C6H12CuN2O8 (Fdd2): theory against experiment

Volume
- calculated, r2SCAN+rVV10: 8.51 Å³/atom
- measured: 8.80 Å³/atom (100 K, diffraction)